{"formula": "CoB", "sg": "Pnma", "case": "(0 0 1)-oriented surface, 7.8 Å thick layer", "xc": "MACE-MPA-0 (machine-learned potential)", "E_surf [J m-2]": 2.6}
{"formula": "C", "sg": "Fd-3m", "lab value": "band gap = 5.4 eV (diamond, 300 K)", "xc": "HSE", "computed VBM–CBM gap [eV]": 5.3}
{"formula": "β-Li₃PO₄", "case": "Si-on-P substitution (Si_P), sublattice concentration 1/4", "lab value": "undoped Li3PO4 (Pnma): optical gap = 8.37 eV (single crystal, 78 K, optical absorption edge at K = 100 cm-1)", "xc": "WC", "computed maximum bandgap in the neighbourhood of the Fermi energy [eV]": 5.568, "computed E_LUMO − E_HOMO [eV]": 0.000}
{"formula": "α-PbO2-type TiO₂", "case": "(0 1 0)-oriented surface, 5.6 Å thick layer", "lab value": "TiO2 (phase not stated): ionisation energy = 7.3 eV", "xc": "SCAN", "valence band maximum below the vacuum level [eV]": 7.7}
{"formula": "CrTi3ZrN5", "sg": "I4mm", "case": "(110) surface, 6.4 Å film", "xc": "r²SCAN", "total magnetic moment per atom [Bohr magnetons per atom]": 0.3}
{"formula": "ordered Hf₀.₂₅Zr₀.₇₅C", "sg": "Pm-3m", "case": "neutral Zr on the Hf site (Zr_Hf), 32-atom simulation cell", "xc": "GGA-PBE", "average DOS within approximately ±0.4 eV of the Fermi level [states/eV per atom]": 0.154}
{"formula": "Hf₂ZrSi₃N₈", "sg": "P1", "xc": "GGA-PBEsol", "ρ [g/cm^3]": 6.611, "mean nearest-neighbor separation [Å]": 1.804, "a-axis lattice constant [Å]": 5.730, "b [Å]": 5.735, "lattice constant c [Å]": 5.752, "mean separation ⟨d⟩ between hafnium and its 4 closest neighbors [Å]": 2.085}
{"formula": "W₂MoSi₆", "sg": "C2/m", "case": "neutral Si monovacancy (V_Si) (next to 5 Si and 5 W), 27-atom simulation cell, with respect to the elemental phases", "xc": "vdW-DF-cx", "remark": "doubtful: it includes the strain energy of another functional's geometry", "formation energy E_f [eV]": 3.1}
{"formula": "ordered MgS₀.₅Se₀.₅", "sg": "Cm", "case": "neutral Mg monovacancy (V_Mg) (site 6 of 6), 36-atom simulation cell", "xc": "r²SCAN", "mean radial displacement of the defect's first coordination shell (positive outward) [Å]": -0.251, "maximum displacement of a host atom from its unrelaxed position [Å]": 1.200}
{"formula": "W₂Cr₅", "sg": "C2/m", "xc": "GGA-PBE", "remark": "doubtful: it includes the strain energy of another functional's geometry", "formation enthalpy [eV per atom]": 0.1}
{"formula": "CuPt-ordered InP₀.₅As₀.₅", "case": "(11-20)-oriented surface, 4.2 Å thick layer", "xc": "PBE0@PBE", "computed Eg^dir [eV]": 3.019}
{"formula": "Ga₂AlP₃", "sg": "Imm2", "case": "(0 1 0)-oriented surface, 11.7 Å thick layer", "xc": "GGA-PBE", "electron affinity [eV]": 4.3}
{"formula": "Hf3Nb2Al3", "sg": "P63/mcm", "xc": "TPSS", "average DOS within approximately ±0.4 eV of the Fermi level [states/eV per atom]": 0.707}
{"formula": "HfZr₂CN₂", "sg": "Imm2", "case": "(0 1 0)-oriented surface, 6.9 Å thick layer", "xc": "GGA-PBEsol", "E_surf [J m-2]": 1.7}
{"formula": "InGa2Al2As5", "sg": "Cm", "xc": "PBE+D3", "computed VBM–CBM gap [eV]": 0.5}
{"formula": "Si₆GeCSn₄", "sg": "C2", "xc": "GGA-PBEsol", "mean separation ⟨d⟩ between germanium and its 4 closest neighbors [Å]": 2.576, "mean separation ⟨d⟩ between carbon and its 4 closest neighbors [Å]": 2.118}
{"formula": "InTe", "sg": "P-6m2", "case": "2D sheet, 1 monolayer", "xc": "PBE+D3(BJ)", "formation enthalpy [eV per atom]": -0.2}
{"formula": "Ba2TiNbS6", "sg": "P-3m1", "case": "(10-10) surface, 11.5 Å film", "xc": "GGA-PBE", "average DOS within approximately ±0.2 eV of the Fermi level [states/eV per atom]": 0.106}
{"formula": "BaSiO₃", "sg": "P2₁2₁2₁", "lab value": "formation enthalpy = -1623 kJ/mol (tabulated standard value)", "xc": "MACE-MPA-0 (machine-learned potential)", "formation enthalpy [eV per atom]": -3.1}
{"formula": "Zn₄CdHgS₆", "sg": "Pm", "xc": "GGA-PBEsol", "mean separation ⟨d⟩ between cadmium and its 4 closest neighbors [Å]": 2.498, "mean separation ⟨d⟩ between zinc and its 4 closest neighbors [Å]": 2.339}
{"formula": "Hf₃CN₂", "sg": "P-3m1", "case": "+0.8% in-plane biaxial strain, (0001)-oriented (pseudocubic {111})", "xc": "GGA-PBEsol", "average DOS within approximately ±0.4 eV of the Fermi level [states/eV per atom]": 0.281}
{"formula": "RuCuAl2", "sg": "Cmme", "case": "(110) surface, 6.4 Å film", "xc": "GGA-PBEsol", "mean nearest-neighbor separation [Å]": 2.503, "height difference between the highest and lowest nuclei in the film [Å]": 4.497, "shortest interatomic distance [Å]": 2.478}
{"formula": "VSnS₂Se₂", "sg": "Pm", "case": "2D sheet, 1 monolayer", "xc": "DFT-LDA", "remark": "doubtful: it includes the strain energy of another functional's geometry", "formation enthalpy [eV per atom]": -0.5}
{"formula": "ordered Mg₀.₅Zn₀.₅O", "sg": "Cm", "xc": "GGA-PBE", "a-axis lattice constant [Å]": 11.87, "b [Å]": 3.303, "lattice constant c [Å]": 5.677, "lattice angle β of the conventional cell [degrees]": 118.1}
{"formula": "Y₂In", "sg": "P6₃/mmc", "case": "(11-20)-oriented surface, 5.3 Å thick layer", "xc": "GGA-PBE", "average DOS within approximately ±0.2 eV of the Fermi level [states/eV per atom]": 1.632}
{"formula": "2H-SiC", "lab value": "a = 3.081, c = 5.037 Å (2H, 300 K), density = 3.2 g/cm³ (2H wurtzite, single crystal, X-ray density, X-ray diffraction)", "xc": "GGA-PBEsol", "a-axis lattice constant [Å]": 3.076, "lattice constant c [Å]": 5.048, "ρ [g/cm^3]": 3.220, "mean nearest-neighbor separation [Å]": 1.883, "mean separation ⟨d⟩ between silicon and its 4 closest neighbors [Å]": 1.887}
{"formula": "RuPdGe2", "sg": "Pmn21", "case": "(010) surface, 17.4 Å film", "xc": "PW91", "remark": "doubtful: it includes the strain energy of another functional's geometry", "E_surf [J m-2]": 1.8}
{"formula": "In5AlN6", "sg": "P3m1", "case": "S substituting for N (site 4 of 6), 1 in 24", "xc": "MACE-MPA-0 (machine-learned potential)", "substitution energy E_sub [eV]": 0.2}
{"formula": "alpha-Ga₂O₃", "case": "(0001)-oriented surface, 9.1 Å thick layer", "xc": "PBE+D3(BJ)", "valence band maximum below the vacuum level [eV]": 6.8}
{"formula": "Zr3NbC4", "sg": "R-3m", "xc": "r²SCAN", "average DOS within approximately ±0.4 eV of the Fermi level [states/eV per atom]": 0.229}
{"formula": "SnSiO4", "sg": "P-421m", "xc": "PBE+D3(BJ)", "remark": "doubtful: it includes the strain energy of another functional's geometry", "formation enthalpy [eV per atom]": -2.1}
{"formula": "GeSiO4", "sg": "C2221", "case": "(110) surface, 15.0 Å film", "xc": "GGA-PBE", "valence band maximum below the vacuum level [eV]": 8.4}